First-principles data

ordered Ga0.5Al0.5N (#166), uniaxially strained by +0.8% along [0001] / PBEsol / K0 242 GPa
hexagonal lanthanum(III) oxide / PET-OMAD-S (machine-learned potential) (remark: doubtful: it relaxed to a cell whose proportions differ from the given one's by over 8%) / K0 149 GPa [experiment: bulk modulus 102 GPa (powder, high-pressure X-ray diffraction)]
ordered Mg0.5Zn0.5O (#160), +1.5% biaxial strain parallel to (0001) / PBEsol / K0 122 GPa
HgBaO2 (#166), -1.5% biaxial strain parallel to (0001) / PBEsol / K0 56 GPa
rock-salt NaCl (#225) / PBEsol / K0 26 GPa [experiment: bulk modulus 24 GPa (rock salt)]
rock-salt scandium monoselenide (#225) / PBE / K0 83 GPa
HgCd2S3 (#156) / PET-OMAD-S (machine-learned potential) / K0 60 GPa
zinc-blende InP (F-43m), +1.2% uniaxial strain along [111] / PBEsol / K0 65 GPa [experiment: unstrained InP (F-43m): bulk modulus 71.1 GPa]
B20 TcSi / PBEsol / K0 248 GPa
zinc-blende cadmium(II) telluride (#216), +1% biaxial strain parallel to (001) / PBEsol / K0 40 GPa [experiment: unstrained CdTe (zincblende, F-43m): bulk modulus 42 GPa]
ordered GaP0.5As0.5 (#166) / MACE-MPA-0 (machine-learned potential) / K0 83 GPa
ordered Ge0.25Si0.75 (#115) / PET-OMAD-S (machine-learned potential) / K0 82 GPa
SbAuPdSn (P3m1) / PBEsol / K0 105 GPa
AlB2-type niobium diboride, pressurized to 4 GPa / PBEsol / K0 319 GPa
rock-salt lead(II) telluride / PET-OMAD-S (machine-learned potential) / K0 40 GPa [experiment: bulk modulus 41.1 GPa (303 K)]
Sn2GeSi (P-4m2), +2.4% biaxial strain in the (001) plane / PBEsol / K0 50 GPa
VMo2B6 (R-3m) / PBEsol / K0 311 GPa
rhombohedral nickel subselenide (#155) / PET-OMAD-S (machine-learned potential) / K0 120 GPa
RbCsO6Br2 (#160) / MACE-MPA-0 (machine-learned potential) (remark: doubtful: it relaxed to a cell whose proportions differ from the given one's by over 8%) / K0 14 GPa
AlInNSb (#160) / PBEsol / K0 71 GPa
LiMgAs (F-43m) / PET-OMAD-S (machine-learned potential) / K0 51 GPa
AlB2-type YB2 (P6/mmm) / PBEsol / K0 173 GPa
Mo3Ti (#65) / r2SCAN / K0 225 GPa
GaB2N2P (I-4m2), +1.2% biaxial strain in the (001) plane / PBEsol / K0 201 GPa